Simulation summary

## cubic indium (Im-3m, no. 229)
GGA-PBE results
average volume per atom: 27.5 Å3/atom
lab value: In (I4/mmm): volume = 25.49 Å³/atom (diffraction)